Crystal; Space group; Case; Theory; Remark; Result; experiment
TiWO5; Amm2; -4.5% biaxial strain in the (100) plane; DFT-PBE; -; "unit-cell edge length a 3.810 Å; b-axis length 3.653 Å; lattice constant c 12.27 Å; calculated density 6.064 g cm⁻³; average nearest-neighbour interatomic distance 1.851 Å; d_min(W–first shell) 1.775 Å"; -
Sr₂CaTi₂O₇; I4mm; -; vdW-DF-C09; doubtful: it includes the strain energy of another functional's geometry; E_f -3.52 eV atom⁻¹; -
AuCr2FeO4; C2/m; -; hybrid DFT (HSE06); -; net spin moment 1.13 μ_B/atom; -
vanadium pentoxide (V₂O₅); -; sheet, biaxially strained in plane by -0.75%; DFT-PBE; -; "average nearest-neighbour interatomic distance 1.699 Å; distance between the outermost atomic planes 7.166 Å; d_min(V–first shell) 1.574 Å"; -
Mg₂PdAg; P4/mmm; (110) in-plane biaxial strain of +3.6%; DFT-PBEsol; -; "electronic density of states near the Fermi level (within about 0.2 eV) 0.351 states/eV per atom; mean carrier speed at the Fermi energy 9.243 10⁵ m/s; total energy per atom referenced to zero strain 16.94 meV atom⁻¹; average in-plane normal stress (+ tensile, − compressive) 4.298 GPa"; -
YTaP₂Cl₂; R-3m; under 6 GPa pressure; DFT-PBE; -; "unit-cell edge length a 4.770 Å; lattice constant c 17.41 Å; calculated density 5.847 g cm⁻³; average nearest-neighbour interatomic distance 2.573 Å; mean Y-site bond distance (CN = 8) 2.809 Å"; -
VSe2; -; sheet, on the lattice of NbSe2; DFT-PBE; doubtful; "electronic density of states near the Fermi level (within about 0.2 eV) 0.479 states/eV per atom; spin polarisation near the Fermi level 57.27 %"; -
δ′-dititanium nitride; I4₁/amd; (100) in-plane biaxial strain of -1%; DFT-PBEsol; -; "electronic density of states near the Fermi level (within about 0.2 eV) 0.430 states/eV per atom; total energy per atom referenced to zero strain 3.604 meV atom⁻¹; average in-plane normal stress (+ tensile, − compressive) -4.109 GPa"; -
corundum V2O3; R-3c; +4.5% shear strain between [11-20] and [1-100]; DFT-PBEsol; -; "average nearest-neighbour interatomic distance 1.941 Å; d_min(V–first shell) 1.938 Å; maximum distance from V to its first-shell neighbors 2.022 Å"; -
FeCoSi₄; R-3m; -2.4% strain applied along the [1-100] axis; PET-OMat-S (machine-learned potential); -; volume 12.9 Å3/atom; -
WMoO₆; P4mm; under biaxial strain of -1.5% in the (001) plane, other dimensions fixed; PET-MAD-S 1.6 (machine-learned potential); without LO-TO splitting; highest Γ-point phonon frequency 1049 cm⁻¹; -
rhenium hexachloride (ReCl₆); R-3; -1% strain applied along the [0001] axis; r²SCAN+rVV10; -; "electronic density of states near the Fermi level (within about 0.2 eV) 0.500 states/eV per atom; spin polarisation near the Fermi level 99.90 %; maximum spin magnetic moment on a single atom 0.928 μB; total energy per atom referenced to zero strain 0.420 meV atom⁻¹; uniaxial stress (tension positive) -0.407 GPa"; -
TiGeO4; Cmmm; -; GW (G₀W₀@PBE); -; calculated bandgap 2.88 eV; -
LaEuAl₈; Cmmm; -; r²SCAN+D3(BJ); -; "electronic density of states near the Fermi level (within about 0.2 eV) 0.468 states/eV per atom; spin polarisation near the Fermi level 16.98 %; maximum spin magnetic moment on a single atom 6.513 μB"; -
HfTiN₂; P4/mmm; -; DFT-PBEsol; -; E_f -1.92 eV atom⁻¹; -
Zn₂Cr₂Nb₂O₉; P1; -; PBE+U; -; maximum spin magnetic moment on a single atom 3.710 μB; -
Au2BrI; R3m; -; DFT-PBEsol; doubtful; "average nearest-neighbour interatomic distance 2.679 Å; unit-cell edge length a 4.431 Å"; -
La₂Co₃AuSi₄; P-4m2; -; DFT (r2SCAN); -; net spin moment 0.33 μ_B/atom; -
L12 Fe3Ni; Pm-3m; -2.4% biaxial strain in the (111) plane; PET-OMat-S (machine-learned potential); -; "total energy per atom referenced to zero strain 17.72 meV atom⁻¹; average in-plane normal stress (+ tensile, − compressive) -13.21 GPa"; -
AuBiTe₂; P3m1; -; RPBE; -; "electronic density of states near the Fermi level (within about 0.2 eV) 0.275 states/eV per atom; mean carrier speed at the Fermi energy 4.418 10⁵ m/s"; -
InGa₃Se₄; P3m1; -; PBE+D3(BJ); -; volume 25.6 Å3/atom; -
K3HI2; P4/mmm; on the lattice of Rb3HI2; DFT (LDA); -; calculated bandgap 3.09 eV; -
tin dioxide (SnO₂); I4/m; -; DFT-PBEsol; -; E_f -1.69 eV atom⁻¹; SnO2 (tetragonal, P42/mnm): formation enthalpy -580.7 kJ/mol, or -2.006 eV/atom (298 K)
Hg₂Zn₃S₄Se; Imm2; strained +1.5% in shear between [100] and [010]; DFT-PBEsol; -; "average nearest-neighbour interatomic distance 2.388 Å; d_min(S–first shell) 2.337 Å; maximum distance from S to its first-shell neighbors 2.538 Å"; -
K₄OI₂; I4/mmm; (100) in-plane biaxial strain of +2%; HSE06@PBE; -; calculated bandgap 2.64 eV; -
GeNiSi; F-43m; -2% biaxial strain in the (001) plane; DFT-PBEsol; -; "calculated density 6.321 g cm⁻³; average nearest-neighbour interatomic distance 2.388 Å; d_min(Ge–first shell) 2.388 Å; maximum distance from Ge to its first-shell neighbors 2.388 Å; out-of-plane strain normal to (001) 2.656 %"; -
Ni₄Sn₃Si; Pm; (010) in-plane biaxial strain of -1.5%; DFT (r2SCAN); -; "electronic density of states near the Fermi level (within about 0.2 eV) 0.295 states/eV per atom; total energy per atom referenced to zero strain 2.823 meV atom⁻¹; average in-plane normal stress (+ tensile, − compressive) -1.501 GPa"; -
InAlPAs; P3m1; -; DFT-PBE; -; volume 24.9 Å3/atom; -
Pd₂GeSi; P4/mmm; -; DFT-PBEsol; -; volume 14.5 Å3/atom; -
TaVO₅; I4mm; -; CHGNet 0.3.0 (machine-learned potential); -; volume 17.6 Å3/atom; TaVO5 (Pnma): volume 16.19 Å³/atom (diffraction)
ScSnGeSbSe₅; P3m1; (0001) in-plane biaxial strain of +2%; rVV10; -; "harmonic mean of the directional hole effective masses 0.440 m_e; total energy per atom referenced to zero strain 5.727 meV atom⁻¹; average in-plane normal stress (+ tensile, − compressive) 1.710 GPa"; -
TaMoS4; P-3m1; -; DFT-PBEsol; -; electronic density of states near the Fermi level (within about 0.4 eV) 0.319 states/eV per atom; -